Compound	Space group	Case	Theory	Remark	Result	experiment
LiCdBN2	I-4m2	-	AM05+U	without LO-TO splitting	highest optical phonon frequency at Γ 1682 cm⁻¹	-
Rb2MgZn2S4	C2/m	-	TASK	doubtful	me* 0.53 m_0	-
Na2Sb2SeS3	C2/m	-	DFT (r2SCAN)	-	E_form -0.75 eV per atom	-
PdPtSe2O6	P-1	under uniaxial strain of -3% in the [001] direction	rev-vdW-DF2	-	calculated E_gap 0.70 eV	-
MgAuSb	P6_3mc	-	DFT-LDA	-	density of states within about 0.2 eV of the Fermi energy 0.230 states/eV per atom	-
NbFeAs	P-62m	-	DFT (r2SCAN)	not the ground state; doubtful: it relaxed to a cell whose proportions differ from the given one's by over 8%	average volume per atom 14.5 Å3/atom	-
Li3WO3H3	R3	-	vdW-DF	-	arithmetic mean of the Voigt and Reuss shear moduli 18.28 GPa; Hill-averaged Young's modulus 48.18 GPa; elastic tensor component C11 96.63 GPa; elastic tensor component C12 35.65 GPa; elastic tensor component C13 18.38 GPa	-
FrK2Ag3Sb2	R-3m	on the lattice of FrRb2Ag3Sb2	DFT (r2SCAN)	-	elastic tensor component C33 26.36 GPa; elastic tensor component C44 13.22 GPa; ν (Hill average) 0.252; aggregate compressional wave velocity VP 2.307 km/s; polycrystalline shear wave velocity 1.328 km/s; Debye temperature from elastic constants 133.8 K	-
HfTi7O16	P1	+2% uniaxial strain along [001]	GFN1-xTB (tight binding)	doubtful	me* 3.46 m_0	-
wurtzite cadmium(II) telluride	-	-	DFT-LDA	-	calculated minimum vertical band gap 0.427 eV	CdTe (P63mc): band gap = 1.47 eV (film, UV-Vis absorption)
Hf3Ga2	P4/mbm	+1% biaxial strain in the (001) plane	DFT (PBEsol)	-	calculated E_gap 0.00 eV	-
WGe	P4/nmm	-	DFT (PBEsol)	-	density of states within about 0.2 eV of the Fermi energy 0.196 states/eV per atom; average Fermi velocity 4.571 10⁵ m/s; ν (Hill average) 0.222; aggregate compressional wave velocity VP 5.439 km/s; polycrystalline shear wave velocity 3.249 km/s; Debye temperature from elastic constants 433.5 K	-
Kr (krypton)	Fm-3m	at 4 gigapascals	HSE06+BSE	-	median of the optical transition energies 11.05 eV	-
BaSrHf2O6	P4/mmm	-	DFT (PBEsol)	-	me* 0.46 m_0	-
Sn4Ge4SeSTe6	Pm	-	hybrid DFT (HSE06)	-	calculated minimum vertical band gap 0.685 eV	-
SiSSe	P2_1/c	-	HSE06+D3	-	a-axis length 6.761 Å; unit cell dimension b 7.841 Å; cell length c 6.182 Å; crystal density 2.946 g/cc; mean nearest-neighbour (NN) spacing 2.175 Å; β angle of the conventional unit cell 106.8 deg	SiSSe (phase not stated): density = 2.63 g/cm³ (orthorhombic, shock-synthesised)
Ti2NbMoSe8	Cm	-	r²SCAN+rVV10	-	a-axis length 26.40 Å; unit cell dimension b 3.419 Å; cell length c 5.985 Å; crystal density 5.784 g/cc; mean nearest-neighbour (NN) spacing 2.557 Å; β angle of the conventional unit cell 103.1 deg	-
HfZr2SiC4	P3m1	at 5 gigapascals	DD-RSH-CAM	-	calculated minimum vertical band gap 1.526 eV	-
SrHfPb2O6	F-43m	on the lattice of CaHfPb2O6	DFT (r2SCAN)	-	onset of the high-absorption region (α ≥ 10/μm) 4.050 eV; optical reflectivity at a wavelength of 589 nm 16.47 %; refractive index at 589 nm 2.366; absorption index k at 589 nm 0.000; refractive index at 193 nm 1.852; absorption index k at 193 nm 1.012	-
Al6PAs2Sb3	P1	in the unit cell of Ga6PAs2Sb3	hybrid DFT (HSE06)	-	calculated E_gap 1.37 eV	-
InSeS	C2/m	-	rVV10	-	bulk modulus B 45 GPa	-
RhLi7	Fm-3m	-	DFT-LDA	-	calculated E_gap 0.00 eV	-
Pb2ZnWO6 (lead zinc tungstate)	I4/m	-	MACE-MPA-0 (machine-learned potential)	-	average volume per atom 13.4 Å3/atom	-
InGaAlSe3	Cm	-	r²SCAN+D3(BJ)	-	average distance from the Se site to its 3 nearest neighbors 2.527 Å	-
BaCF	C2/m	shear strain of +1.5% between the [100] and [010] directions	hybrid DFT (HSE06)	-	calculated E_gap 4.62 eV	-
Ta7Ni	Im-3m	-	BEEF-vdW	-	bulk modulus B 194 GPa	-
NbCrN	P4/nmm	under uniaxial strain of -0.5% in the [110] direction	rMS-RPBEl	-	density of states within about 0.2 eV of the Fermi energy 0.363 states/eV per atom; energy relative to the unstrained structure 0.626 meV per atom; uniaxial stress (tension positive) -3.250 GPa	-
MnVCl4I2	C2/m	-	r²SCAN+rVV10	-	calculated E_gap 0.00 eV	-
Ga5Al3TeSe7	P3m1	-2.25% biaxial strain parallel to (0001)	DFT-LDA	doubtful: the gap is so narrow that the bands may be inverted	hole effective mass mh* harmonically averaged over directions 0.254 m_0	-
WF5	C2/m	-	EV93	-	calculated E_gap 0.00 eV	-
monoclinic BaBiO3	C2/m	+1.5% uniaxial strain along [001]	hybrid DFT (HSE06)	-	longest O–X distance (X = first-shell neighbor) 2.317 Å; strain averaged over the two transverse directions -0.468 %	-
Na2LaInSe4	P2/m	-	r²SCAN0	-	calculated E_gap 2.35 eV	-